Relaxed structures from a DFT study of F on As's site in GaAs (F-43m)

They can include metastable forms and reference structures, such as a clean host or a free molecule. Learned potentials proposed many of the starting structures, and made any amorphous part.

A periodic cell (As26FGa27, charge -2), relaxed in r2SCAN with forces of up to 0.12 eV/Å left:
54
Lattice="-8.502 0 8.502 0 8.502 8.502 -8.502 8.502 0" pbc="T T T"
Ga -2.88 5.685 2.807
As -4.26 4.225 4.238
As -7.099 7.06 4.19
As -9.877 9.897 4.2
Ga -5.694 5.679 5.619
Ga -8.495 8.429 5.636
Ga -5.633 11.212 5.6
Ga -11.341 11.31 5.657
Ga -8.49 14.193 5.704
As -7.133 4.243 7.022
As -9.949 7.045 7.056
As -4.238 7.055 7.053
As -12.797 9.897 7.122
As -7.096 9.865 7.07
As -9.919 12.727 7.079
Ga -2.776 11.203 8.447
Ga -5.681 2.989 8.491
Ga -8.523 5.638 8.478
Ga -11.366 8.433 8.512
Ga -5.663 8.444 8.48
Ga -8.502 11.298 8.496
Ga -11.294 14.193 8.506
Ga -16.541 8.714 8.948
As -9.979 4.245 9.869
As -7.088 7.034 9.911
As -12.818 7.07 9.91
As -9.926 9.866 9.908
As -4.255 9.868 9.914
F -15.571 11.267 9.935
As -12.703 12.75 9.942
As -7.091 12.725 9.91
As -9.856 15.59 9.908
Ga -14.62 8.664 10.903
Ga -8.508 2.996 11.326
Ga -8.518 8.443 11.339
Ga -5.68 11.301 11.32
Ga -14.157 14.141 11.341
Ga -11.315 16.941 11.311
Ga -11.405 11.208 11.366
Ga -8.559 14.102 11.369
As -12.914 9.72 12.593
As -7.084 9.867 12.746
As -9.947 7.058 12.766
As -9.944 12.622 12.762
As -15.555 12.754 12.801
As -12.735 15.552 12.764
Ga -11.347 8.604 14.158
Ga -8.551 11.204 14.222
Ga -11.341 14.071 14.156
Ga -14.187 16.939 14.187
As -12.734 12.628 15.558
As -15.589 15.583 15.643
As -9.771 9.708 15.729
Ga -14.13 14.103 16.948

A periodic cell (As26FGa27, charge -1, atomic moments summing to 0.6 μB), relaxed in r2SCAN:
54
Lattice="-8.502 0 8.502 0 8.502 8.502 -8.502 8.502 0" pbc="T T T"
Ga -2.884 5.684 2.821
As -4.266 4.223 4.233
As -7.128 7.039 4.191
As -9.871 9.919 4.193
Ga -5.679 5.684 5.614
Ga -8.502 8.452 5.631
Ga -5.644 11.225 5.601
Ga -2.842 2.819 5.658
Ga -8.506 14.19 5.702
As -7.139 4.274 7.022
As -9.958 7.068 7.046
As -4.247 7.063 7.061
As -12.809 9.919 7.132
As -7.094 9.871 7.065
As -9.915 12.724 7.082
Ga -5.629 14.065 8.445
Ga -5.68 3.03 8.498
Ga -8.528 5.678 8.473
Ga -11.369 8.455 8.501
Ga -5.667 8.461 8.485
Ga -2.777 11.217 8.461
Ga -8.504 11.291 8.495
Ga -11.296 14.19 8.49
Ga -16.56 8.552 8.936
As -9.978 4.273 9.861
As -12.809 7.043 9.876
As -7.088 7.053 9.912
As -9.933 9.873 9.907
As -4.248 9.873 9.914
F -15.575 11.184 9.929
As -7.092 12.709 9.909
As -9.869 15.555 9.938
As -12.701 12.779 9.956
Ga -14.6 8.53 10.907
Ga -8.503 3.03 11.324
Ga -8.515 8.461 11.334
Ga -5.68 11.292 11.32
Ga -14.153 14.179 11.349
Ga -11.312 16.959 11.319
Ga -11.4 11.224 11.356
Ga -8.559 14.065 11.369
As -12.911 9.749 12.593
As -9.939 7.063 12.756
As -7.085 9.872 12.753
As -9.951 12.622 12.774
As -15.545 12.778 12.801
As -12.725 15.572 12.776
Ga -11.344 8.557 14.16
Ga -8.538 11.219 14.222
Ga -11.343 14.081 14.16
Ga -14.181 16.956 14.191
As -12.727 12.622 15.553
As -15.561 15.55 15.633
As -9.766 9.737 15.735

A periodic cell (As26FGa27, charge -4), relaxed in r2SCAN with forces of up to 0.32 eV/Å left:
54
Lattice="-8.502 0 8.502 0 8.502 8.502 -8.502 8.502 0" pbc="T T T"
Ga -8.209 8.789 0.608
Ga -6.272 8.796 2.584
Ga -5.68 2.848 2.849
As -9.754 9.903 4.071
As -4.239 4.303 4.226
As -7.139 7.037 4.286
Ga -2.629 2.861 5.452
Ga -5.719 5.672 5.68
Ga -8.572 8.445 5.664
Ga -14.174 8.476 5.726
As -12.528 9.948 6.861
As -7.126 4.224 7.115
As -9.944 7.028 7.132
As -4.267 7.093 7.095
As -7.122 9.908 7.072
As -9.9 12.799 7.065
Ga -5.389 2.95 8.201
Ga -14.17 5.74 8.504
Ga -11.396 8.477 8.512
Ga -5.69 8.513 8.52
Ga -8.521 11.347 8.506
Ga -11.373 14.15 8.542
Ga -11.253 2.86 8.557
Ga -8.572 5.594 8.603
F -14.59 9.82 8.776
As -7.105 7.068 9.947
As -9.95 9.909 9.935
As -7.115 12.783 9.944
As -9.976 15.535 9.939
As -12.907 7.244 9.98
As -4.242 9.911 9.953
As -12.794 12.698 9.956
As -9.863 4.185 10.093
Ga -16.474 10.839 10.811
Ga -11.386 5.768 11.23
Ga -8.541 8.482 11.383
Ga -11.443 11.224 11.417
Ga -14.258 14.096 11.409
Ga -8.606 14.137 11.413
Ga -11.338 16.94 11.388
As -12.935 9.786 12.714
As -15.734 12.691 12.711
As -9.968 7.098 12.806
As -7.096 9.913 12.791
As -9.977 12.646 12.817
As -12.788 15.531 12.782
Ga -14.208 11.365 14.105
Ga -11.344 8.638 14.202
Ga -11.387 14.1 14.228
Ga -16.903 14.261 14.216
Ga -8.578 11.229 14.288
As -12.797 12.692 15.651
As -15.64 15.733 15.729
As -9.851 9.782 15.799

A periodic cell (As26FGa27, charge -3, atomic moments summing to 0.6 μB), relaxed in r2SCAN with forces of up to 0.34 eV/Å left:
54
Lattice="-8.502 0 8.502 0 8.502 8.502 -8.502 8.502 0" pbc="T T T"
Ga -5.676 2.845 2.832
As -4.232 4.295 4.21
As -9.833 9.84 4.155
As -7.117 7.067 4.282
Ga -2.665 2.879 5.491
Ga -5.693 5.675 5.658
Ga -8.559 8.42 5.709
Ga -14.192 8.482 5.723
As -12.551 9.932 6.883
As -7.107 4.227 7.085
As -4.255 7.082 7.089
As -7.109 9.901 7.08
As -9.883 12.794 7.061
As -9.949 7.013 7.16
Ga -5.404 2.929 8.211
Ga -11.293 2.87 8.538
Ga -14.189 5.773 8.523
Ga -11.391 8.485 8.528
Ga -5.686 8.495 8.517
Ga -8.505 11.347 8.505
Ga -11.342 14.159 8.524
Ga -8.55 5.566 8.592
F -14.677 9.845 8.86
Ga -16.865 8.901 8.987
As -7.098 7.047 9.939
As -9.929 9.913 9.928
As -4.247 9.902 9.941
As -12.769 12.703 9.936
As -7.109 12.791 9.94
As -9.955 15.566 9.932
As -12.907 7.258 10.002
As -9.828 4.118 10.068
Ga -16.632 10.647 10.964
Ga -11.359 5.737 11.224
Ga -14.651 8.889 11.23
Ga -8.523 8.478 11.362
Ga -11.387 11.265 11.398
Ga -14.251 14.067 11.387
Ga -8.572 14.171 11.395
Ga -11.379 16.917 11.38
As -15.718 12.623 12.673
As -9.939 7.07 12.776
As -12.835 9.854 12.768
As -7.089 9.915 12.768
As -9.96 12.706 12.798
As -12.82 15.516 12.785
Ga -14.194 11.372 14.138
Ga -11.327 8.558 14.18
Ga -8.56 11.269 14.225
Ga -11.39 14.12 14.228
Ga -16.897 14.235 14.192
As -9.911 9.855 15.691
As -12.814 12.736 15.66
As -15.665 15.751 15.736

A periodic cell (As26FGa27, charge -1, atomic moments summing to 0.6 μB), relaxed in r2SCAN with forces of up to 0.25 eV/Å left:
54
Lattice="-8.502 0 8.502 0 8.502 8.502 -8.502 8.502 0" pbc="T T T"
Ga -6.114 8.544 2.45
Ga -2.896 5.714 2.867
Ga -11.32 8.482 2.86
As -7.14 7.063 4.234
As -9.884 9.951 4.23
As -4.278 4.253 4.279
Ga -5.65 11.237 5.646
Ga -5.691 5.715 5.659
Ga -14.197 8.476 5.734
Ga -8.515 8.484 5.666
Ga -11.362 11.343 5.703
Ga -8.518 14.208 5.742
As -7.155 4.31 7.062
As -9.973 7.107 7.085
As -4.256 7.087 7.109
As -7.109 9.895 7.11
As -9.933 12.749 7.124
As -12.838 9.949 7.178
Ga -8.546 5.716 8.51
Ga -11.393 8.485 8.542
Ga -5.678 8.49 8.529
Ga -2.781 11.24 8.509
Ga -8.522 11.316 8.538
Ga -5.638 14.083 8.489
Ga -11.316 14.208 8.539
Ga -5.717 3.056 8.551
Ga -16.555 8.562 9.001
As -9.99 4.308 9.906
As -12.824 7.067 9.921
F -15.653 11.117 9.891
As -7.102 7.085 9.953
As -9.95 9.895 9.952
As -4.257 9.899 9.959
As -7.106 12.729 9.953
As -12.725 12.796 10.006
As -9.881 15.57 9.986
Ga -8.513 3.061 11.359
Ga -8.527 8.488 11.379
Ga -11.422 11.238 11.405
Ga -5.69 11.318 11.368
Ga -8.573 14.081 11.42
Ga -14.168 14.211 11.394
As -12.921 9.754 12.643
As -9.948 7.088 12.803
As -7.099 9.897 12.8
As -9.972 12.639 12.822
As -15.55 12.792 12.841
As -12.738 15.601 12.817
Ga -11.343 8.579 14.219
Ga -11.356 14.11 14.204
Ga -8.552 11.242 14.272
As -12.735 12.641 15.596
As -15.573 15.567 15.677
As -9.766 9.756 15.793

A periodic cell (As26FGa27, charge -1, atomic moments summing to 0.6 μB), relaxed in r2SCAN with forces of up to 0.29 eV/Å left:
54
Lattice="-8.502 0 8.502 0 8.502 8.502 -8.502 8.502 0" pbc="T T T"
F -7.477 9.941 2.533
Ga -2.765 0.02 2.761
Ga -8.457 5.761 2.768
Ga -8.617 11.412 3.093
As -4.242 4.277 4.215
As -7.013 7.164 4.174
As -10.008 9.91 4.361
Ga -8.48 2.888 5.602
Ga -8.454 8.492 5.644
Ga -2.91 2.881 5.727
Ga -5.671 5.669 5.653
As -4.229 7.098 7.049
As -12.769 9.844 7.05
As -6.993 4.116 7.12
As -9.838 7.026 7.053
As -7.056 9.939 7.061
As -9.906 12.788 7.072
Ga -8.153 0.363 8.407
Ga -14.134 5.698 8.436
Ga -11.278 8.468 8.423
Ga -8.418 5.586 8.459
Ga -2.802 5.715 8.51
Ga -5.643 8.508 8.469
Ga -8.481 11.357 8.473
Ga -14.512 10.668 8.65
As -12.861 12.606 9.774
As -9.745 15.762 9.816
As -9.864 4.201 9.909
As -12.738 7.12 9.861
As -7.061 7.077 9.876
As -9.906 9.926 9.865
As -4.224 9.936 9.88
As -7.051 12.79 9.867
Ga -5.625 5.608 11.229
Ga -14.203 8.76 11.166
Ga -11.321 5.686 11.285
Ga -8.476 8.521 11.279
Ga -11.338 11.395 11.259
Ga -5.651 11.356 11.289
As -9.869 12.794 12.65
As -12.681 15.533 12.618
As -9.909 7.113 12.703
As -7.051 9.922 12.699
As -12.726 9.978 12.712
As -15.546 12.813 12.78
Ga -5.585 8.449 14.031
Ga -11.335 8.53 14.118
Ga -11.277 14.172 14.099
Ga -8.501 5.734 14.161
Ga -14.13 11.359 14.159
As -9.89 9.946 15.504
As -15.523 15.627 15.512
As -12.698 12.78 15.552
Ga -11.296 11.328 16.951

A periodic cell (As26FGa27, charge -2), relaxed in r2SCAN with forces of up to 0.21 eV/Å left:
54
Lattice="-8.502 0 8.502 0 8.502 8.502 -8.502 8.502 0" pbc="T T T"
As -4.277 4.251 4.242
As -7.109 7.084 4.206
As -9.884 9.938 4.211
Ga -5.713 5.697 5.634
Ga -8.508 8.46 5.641
Ga -5.66 11.259 5.601
Ga -2.848 2.849 5.666
As -7.156 4.255 7.034
As -4.267 7.096 7.048
As -9.962 7.075 7.058
As -12.801 9.931 7.127
As -7.114 9.904 7.074
As -9.937 12.778 7.088
Ga -2.792 11.228 8.445
Ga -5.693 3.01 8.494
Ga -8.54 5.665 8.481
Ga -2.803 5.755 8.51
Ga -11.376 8.461 8.516
Ga -5.687 8.48 8.484
Ga -8.522 11.339 8.496
Ga -16.527 8.789 8.949
As -9.977 4.256 9.872
As -12.814 7.089 9.919
As -7.113 7.068 9.913
As -9.945 9.907 9.907
As -4.271 9.899 9.916
As -12.716 12.802 9.931
As -7.107 12.758 9.912
As -9.85 15.647 9.912
F -15.471 11.269 10.084
Ga -14.626 8.661 10.906
Ga -8.502 3.032 11.345
Ga -11.383 5.697 11.313
Ga -5.669 5.682 11.343
Ga -8.539 8.481 11.339
Ga -5.699 11.331 11.322
Ga -11.32 16.986 11.315
Ga -11.431 11.253 11.356
Ga -8.571 14.142 11.37
As -12.952 9.769 12.579
As -7.104 9.899 12.749
As -9.969 7.095 12.764
As -9.966 12.661 12.756
As -15.575 12.82 12.821
As -12.742 15.59 12.764
Ga -11.391 8.638 14.135
Ga -8.51 5.752 14.226
Ga -8.584 11.231 14.217
Ga -11.359 14.103 14.16
Ga -14.194 16.979 14.187
As -12.751 12.659 15.564
As -9.805 9.73 15.714
As -15.588 15.631 15.655
Ga -14.141 14.137 16.955

A periodic cell (As26FGa27, charge -2), relaxed in r2SCAN with forces of up to 0.45 eV/Å left:
54
Lattice="-8.502 0 8.502 0 8.502 8.502 -8.502 8.502 0" pbc="T T T"
Ga -8.156 10.449 2.495
Ga -5.674 2.845 2.83
Ga -8.543 5.69 2.868
As -4.236 4.279 4.221
As -9.866 9.795 4.199
As -7.112 7.093 4.283
Ga -2.681 2.873 5.511
Ga -5.676 5.685 5.649
Ga -8.552 8.418 5.748
Ga -2.817 8.508 5.698
As -12.567 9.91 6.894
As -7.097 4.245 7.064
As -4.25 7.069 7.101
As -7.1 9.901 7.099
As -9.891 12.766 7.074
As -9.949 7.007 7.182
Ga -5.447 2.883 8.207
Ga -11.33 2.897 8.545
Ga -14.206 5.791 8.539
Ga -11.373 8.5 8.536
Ga -5.676 8.493 8.519
Ga -8.494 11.341 8.514
Ga -11.332 14.152 8.522
Ga -8.535 5.566 8.593
F -14.858 9.815 8.804
Ga -8.485 0.457 8.853
As -7.088 7.051 9.935
As -9.911 9.913 9.932
As -4.255 9.905 9.942
As -12.772 12.683 9.916
As -7.101 12.787 9.94
As -9.94 15.594 9.926
As -12.893 7.269 10.006
As -9.805 4.086 10.064
Ga -11.347 5.716 11.263
Ga -8.505 8.481 11.354
Ga -14.515 8.924 11.395
Ga -11.343 11.299 11.376
Ga -14.25 14.052 11.366
Ga -11.403 16.913 11.377
As -15.702 12.571 12.65
As -9.923 7.074 12.772
As -12.743 9.925 12.831
As -7.085 9.921 12.756
As -9.946 12.756 12.775
As -12.838 15.501 12.777
Ga -8.535 11.318 14.172
Ga -14.185 11.389 14.183
Ga -11.379 14.149 14.218
Ga -16.933 14.19 14.177
Ga -14.197 16.988 14.203
As -9.952 9.946 15.615
As -12.81 12.792 15.664
As -15.673 15.74 15.708

A periodic cell (As26FGa27, charge -3, atomic moments summing to 0.6 μB), relaxed in r2SCAN with forces of up to 0.42 eV/Å left:
54
Lattice="-8.502 0 8.502 0 8.502 8.502 -8.502 8.502 0" pbc="T T T"
Ga -5.684 2.864 2.871
Ga -8.562 5.693 2.929
As -9.818 9.843 4.18
As -4.247 4.297 4.266
As -7.11 7.076 4.331
Ga -2.654 2.889 5.515
Ga -5.717 5.659 5.719
Ga -14.189 8.529 5.749
Ga -11.386 5.651 5.764
Ga -8.556 8.433 5.753
As -12.543 9.954 6.919
As -4.276 7.097 7.118
As -7.119 9.931 7.119
As -9.888 12.814 7.094
As -7.102 4.195 7.164
As -9.946 7.027 7.211
Ga -5.359 2.945 8.296
Ga -5.693 8.524 8.543
Ga -8.515 11.371 8.54
Ga -11.326 14.211 8.543
Ga -11.312 2.899 8.575
Ga -8.546 5.573 8.641
Ga -14.198 5.793 8.569
Ga -11.389 8.507 8.57
Ga -16.936 8.882 8.943
F -14.392 9.866 9.168
As -7.105 7.084 9.966
As -12.887 7.255 10.045
As -9.932 9.94 9.966
As -4.265 9.925 9.976
As -12.734 12.779 9.974
As -7.116 12.804 9.977
As -9.957 15.604 9.981
As -9.81 4.107 10.118
Ga -16.576 10.555 10.942
Ga -11.361 5.722 11.276
Ga -14.607 8.889 11.268
Ga -8.534 8.5 11.395
Ga -11.38 11.31 11.42
Ga -14.255 14.11 11.415
Ga -11.397 16.951 11.423
As -15.736 12.652 12.674
As -9.955 7.098 12.81
As -12.845 9.913 12.786
As -7.103 9.938 12.798
As -9.959 12.739 12.834
As -12.828 15.54 12.832
Ga -11.374 8.568 14.191
Ga -14.222 11.412 14.168
Ga -16.901 14.257 14.221
Ga -8.563 11.291 14.255
As -9.959 9.887 15.684
As -12.824 12.775 15.685
As -15.655 15.791 15.766

A periodic cell (As26FGa27, charge -3, atomic moments summing to 0.6 μB), relaxed in r2SCAN with forces of up to 0.32 eV/Å left:
54
Lattice="-8.502 0 8.502 0 8.502 8.502 -8.502 8.502 0" pbc="T T T"
Ga -5.656 2.822 2.834
Ga -8.529 5.673 2.859
Ga -0.17 3.174 3.039
As -7.023 7.085 4.186
As -9.865 9.9 4.218
As -4.261 4.267 4.269
Ga -8.437 8.428 5.628
Ga -11.299 11.332 5.646
Ga -8.519 2.776 5.745
Ga -5.734 5.656 5.707
As -12.705 9.905 7.042
As -9.877 7.024 7.051
As -4.232 7.065 7.076
As -7.072 9.889 7.083
As -9.923 12.771 7.113
As -7.039 4.135 7.155
Ga -11.317 8.442 8.439
Ga -8.478 5.593 8.489
Ga -5.649 8.454 8.501
Ga -8.491 11.326 8.509
Ga -11.367 14.158 8.582
Ga -14.489 10.875 8.671
Ga -16.376 8.836 8.821
As -12.865 12.595 9.845
As -9.8 15.628 9.843
As -10.037 4.337 9.922
As -7.084 7.042 9.93
As -12.79 7.135 9.882
As -9.934 9.891 9.902
As -4.222 9.888 9.919
As -7.061 12.759 9.913
F -15.872 11.296 10.212
Ga -14.546 8.749 10.849
Ga -11.426 5.775 11.337
Ga -8.502 8.495 11.344
Ga -11.431 11.28 11.338
Ga -14.142 14.086 11.307
Ga -11.26 16.933 11.271
As -12.889 9.768 12.609
As -9.902 12.64 12.724
As -12.691 15.521 12.697
As -9.947 7.127 12.79
As -7.056 9.891 12.773
As -15.568 12.855 12.9
Ga -14.127 11.251 14.11
Ga -11.291 14.083 14.132
Ga -14.079 16.941 14.137
Ga -11.361 8.648 14.194
Ga -8.499 5.788 14.28
As -12.703 12.66 15.563
As -15.506 15.634 15.631
As -9.755 9.752 15.721
Ga -11.244 11.242 16.97
Ga -14.092 14.135 16.954

A periodic cell (As26FGa27, charge -2), relaxed in r2SCAN with forces of up to 0.37 eV/Å left:
54
Lattice="-8.502 0 8.502 0 8.502 8.502 -8.502 8.502 0" pbc="T T T"
Ga -8.114 10.361 2.467
Ga -8.546 5.692 2.872
As -4.226 4.278 4.211
As -9.852 9.807 4.181
As -7.1 7.075 4.292
Ga -2.674 2.869 5.505
Ga -5.671 5.664 5.66
Ga -8.553 8.421 5.734
Ga -2.825 8.507 5.685
As -12.563 9.913 6.892
As -7.097 4.238 7.084
As -4.259 7.078 7.101
As -7.099 9.908 7.084
As -9.88 12.776 7.059
As -9.944 7.015 7.177
Ga -5.426 2.894 8.218
Ga -11.329 2.916 8.548
Ga -14.21 5.798 8.537
Ga -11.379 8.496 8.535
Ga -5.69 8.5 8.525
Ga -8.494 11.346 8.507
Ga -11.337 14.15 8.509
Ga -8.556 5.559 8.601
Ga -8.52 0.413 8.827
F -14.766 9.836 8.883
As -7.095 7.042 9.934
As -9.919 9.92 9.928
As -4.25 9.91 9.937
As -12.771 12.704 9.922
As -7.105 12.795 9.938
As -9.956 15.579 9.921
As -12.898 7.263 10.012
As -9.811 4.082 10.076
Ga -11.34 5.714 11.249
Ga -8.51 8.483 11.348
Ga -5.677 11.347 11.329
Ga -14.489 8.89 11.404
Ga -11.35 11.308 11.378
Ga -14.259 14.056 11.382
Ga -11.398 16.92 11.377
As -15.72 12.578 12.647
As -9.925 7.072 12.764
As -12.755 9.934 12.835
As -7.093 9.922 12.759
As -9.949 12.758 12.784
As -12.836 15.513 12.775
Ga -8.541 11.317 14.186
Ga -14.199 11.413 14.172
Ga -16.919 14.204 14.167
Ga -11.387 14.156 14.225
Ga -14.199 16.99 14.207
As -9.975 9.944 15.615
As -12.819 12.792 15.665
As -15.681 15.752 15.719

A periodic cell (As26FGa27, charge -1, atomic moments summing to 0.6 μB), relaxed in r2SCAN with forces of up to 0.41 eV/Å left:
54
Lattice="-8.502 0 8.502 0 8.502 8.502 -8.502 8.502 0" pbc="T T T"
Ga -8.23 10.671 2.593
Ga -8.531 5.668 2.866
As -4.246 4.268 4.228
As -9.903 9.824 4.237
As -7.133 7.099 4.277
Ga -2.726 2.877 5.561
Ga -5.663 5.698 5.644
Ga -8.562 8.437 5.749
As -12.609 9.904 6.935
As -7.085 4.252 7.057
As -4.251 7.089 7.094
As -7.099 9.904 7.094
As -9.892 12.766 7.084
As -9.949 7.006 7.174
Ga -5.464 2.891 8.25
Ga -11.333 2.869 8.533
Ga -14.194 5.742 8.531
Ga -11.366 8.496 8.529
Ga -5.682 8.498 8.517
Ga -8.496 11.334 8.512
Ga -11.316 14.186 8.504
Ga -8.518 5.576 8.571
Ga -16.958 8.801 8.775
F -14.87 9.853 8.987
As -7.087 7.052 9.927
As -9.918 9.914 9.925
As -4.259 9.904 9.938
As -12.75 12.721 9.908
As -7.101 12.773 9.936
As -9.817 4.095 10.022
As -12.869 7.218 9.978
As -9.933 15.605 9.964
Ga -11.343 5.695 11.298
Ga -8.497 8.49 11.335
Ga -14.472 8.807 11.329
Ga -5.676 11.338 11.332
Ga -14.234 14.072 11.349
Ga -11.342 11.315 11.353
Ga -11.41 16.94 11.393
As -15.672 12.598 12.667
As -9.917 7.088 12.755
As -12.769 9.929 12.774
As -7.086 9.916 12.754
As -9.946 12.748 12.775
As -12.835 15.505 12.779
Ga -11.329 8.515 14.182
Ga -8.517 11.323 14.169
Ga -14.183 11.367 14.176
Ga -11.374 14.149 14.21
Ga -16.97 14.185 14.17
Ga -14.196 16.99 14.193
As -9.921 9.941 15.618
As -12.796 12.769 15.642
As -15.642 15.696 15.69

A periodic cell (As63FGa64, charge -2), relaxed in r2SCAN:
128
Lattice="-11.336 0 11.336 0 11.336 11.336 -11.336 11.336 0" pbc="T T T"
Ga -2.85 5.672 2.826
Ga -5.704 8.507 2.808
As -4.245 4.234 4.246
As -9.887 9.907 4.199
As -12.674 12.73 4.178
As -7.087 7.063 4.251
Ga -8.53 8.503 5.636
Ga -11.296 11.274 5.628
Ga -14.128 14.145 5.63
Ga -5.667 5.654 5.669
Ga -16.994 11.315 5.677
Ga -11.328 17.014 5.691
As -7.09 4.234 7.091
As -9.925 7.074 7.079
As -4.25 7.077 7.086
As -12.758 9.91 7.07
As -7.091 9.904 7.059
As -9.915 12.726 7.066
As -15.586 12.754 7.086
As -12.746 15.571 7.082
Ga -8.511 5.671 8.487
Ga -11.345 8.487 8.489
Ga -5.664 8.516 8.498
Ga -14.179 11.313 8.496
Ga -8.498 11.312 8.488
Ga -17.043 14.145 8.543
Ga -11.325 14.14 8.49
Ga -14.17 16.99 8.503
Ga -8.494 16.968 8.484
Ga -11.308 19.851 8.549
As -9.962 4.265 9.871
As -12.767 7.079 9.906
As -7.08 7.074 9.913
As -15.606 9.91 9.916
As -9.921 9.899 9.917
As -4.224 9.905 9.923
As -12.759 12.734 9.914
As -7.079 12.73 9.915
As -15.591 15.57 9.927
As -9.921 15.564 9.914
As -12.75 18.399 9.923
As -18.494 12.731 9.998
Ga -8.512 3.007 11.341
Ga -11.349 5.67 11.324
Ga -14.184 8.488 11.328
Ga -8.501 8.482 11.336
Ga -11.339 11.318 11.334
Ga -5.652 11.311 11.333
Ga -14.183 14.14 11.347
Ga -8.494 14.15 11.329
Ga -16.982 17.014 11.344
Ga -11.325 16.995 11.347
Ga -5.648 16.967 11.328
Ga -17.047 11.276 11.378
Ga -14.122 19.854 11.363
Ga -22.232 11.564 11.766
As -12.801 4.265 12.711
As -15.595 7.077 12.748
As -4.23 12.726 12.75
As -12.677 21.269 12.719
As -9.919 7.066 12.754
As -18.479 9.915 12.79
As -12.755 9.899 12.751
As -7.082 9.899 12.757
As -15.607 12.727 12.759
As -9.919 12.737 12.754
F -21.23 14.121 12.779
As -18.372 15.606 12.791
As -12.759 15.564 12.752
As -7.078 15.564 12.756
As -15.571 18.421 12.759
As -9.918 18.419 12.754
Ga -20.259 11.511 13.765
Ga -14.123 22.615 14.132
Ga -11.33 3.009 14.165
Ga -11.337 8.483 14.172
Ga -14.185 11.312 14.175
Ga -8.499 11.319 14.173
Ga -17.051 14.087 14.223
Ga -11.343 14.15 14.178
Ga -5.654 14.14 14.16
Ga -19.824 17.007 14.183
Ga -14.189 16.968 14.179
Ga -8.511 16.995 14.161
Ga -16.988 19.825 14.181
Ga -11.368 19.828 14.201
As -18.562 12.618 15.448
As -12.758 7.074 15.593
As -15.613 9.906 15.584
As -9.915 9.899 15.591
As -12.757 12.73 15.594
As -7.079 12.735 15.594
As -15.599 15.539 15.584
As -21.216 15.608 15.638
As -9.917 15.564 15.594
As -18.405 18.415 15.602
As -12.763 18.368 15.599
As -15.566 21.248 15.592
Ga -17.066 11.384 16.944
Ga -14.173 8.517 17.009
Ga -11.339 11.311 17.021
Ga -19.785 14.088 16.959
Ga -14.191 14.134 17.025
Ga -8.513 14.14 17.019
Ga -17.003 16.959 17.006
Ga -11.345 16.967 17.025
Ga -19.826 19.825 17.019
Ga -14.169 19.8 17.004
As -12.748 9.906 18.449
As -15.591 12.697 18.417
As -9.922 12.725 18.444
As -18.424 15.54 18.41
As -12.75 15.538 18.433
As -21.248 18.42 18.436
As -15.586 18.384 18.422
As -18.415 21.248 18.44
Ga -16.983 14.134 19.818
Ga -14.17 16.958 19.839
Ga -17.005 19.8 19.839
Ga -14.119 11.386 19.89
Ga -11.395 14.082 19.885
Ga -19.875 22.614 19.885
As -18.41 18.368 21.246
As -15.575 15.538 21.259
As -21.288 21.264 21.327
As -12.619 12.609 21.389
Ga -14.123 14.082 22.614
Ga -19.806 19.829 22.642
